DFT results

According to PBE+D3, an atomically thin sheet of germanium selenide (under an in-plane biaxial strain of +0.5%) has a calculated smallest direct gap of 2.524 eV. At the HSE03 level, HfZrSe4 (Pc) shows a calculated smallest direct gap of 1.239 eV. According to HSE06, tetragonal TiZrSn2O6 (P4mm, no. 99) has a calculated smallest direct gap of 3.177 eV. At the LDA level, Al4TeSeS2 (P3m1) shows a calculated smallest direct gap of 0.932 eV. According to PBE+D3(BJ), orthorhombic ZnBe2H6 (C222, no. 21) has a calculated smallest direct gap of 5.597 eV. According to GW (G0W0@PBE), trigonal Ga2In2SSe3 (P3m1, no. 156) (-3% (0001) biaxial strain) has a calculated smallest direct gap of 1.925 eV. At the PBE level, orthorhombic Ti2ZrBa3O9 (Pmm2, no. 25) (+2.4% (001) biaxial strain) shows a calculated smallest direct gap of 2.415 eV. According to HSE06@PBE, orthorhombic Rb2KCs3Cl3Br3 (Cmm2, no. 35) (+2.4% (010) biaxial strain) has a calculated smallest direct gap of 5.246 eV. At the GW (G0W0@PBE) level, monoclinic AlInSc2N4 (P2/m, no. 10) (-0.5% (001) biaxial strain) shows a calculated smallest direct gap of 2.683 eV. According to LDA, rhombohedral CsO3Cl (R3m, no. 160) (constrained to the RbO3Cl lattice) has a calculated smallest direct gap of 4.662 eV. According to r²SCAN, tetragonal Ti2SnPb3O9 (P4/mmm, no. 123) has a calculated smallest direct gap of 2.070 eV. According to PBE0@PBE, an atomically thin sheet of gold(I) chloride has a calculated smallest direct gap of 4.040 eV. According to B3LYP, monoclinic WCu2S2Se2 (P2, no. 3) (+3% axial strain in the [010] direction) has a calculated smallest direct gap of 2.751 eV. At the GLLB-SC level, a sheet of Hf2ZrS6 shows a calculated smallest direct gap of 2.392 eV. At the PBE level, trigonal ordered In0.5Ga0.5N (P3m1, no. 156) (-2% (0001) biaxial strain) shows a calculated smallest direct gap of 0.369 eV. As measured, In0.5Ga0.5N (alloy, wurtzite, P63mc) has a band gap of 1.75 eV (film, 295 K, optical absorption). At the GW (G0W0@PBE) level, orthorhombic AlGa2Sb3 (Imm2, no. 44) shows a calculated smallest direct gap of 0.818 eV.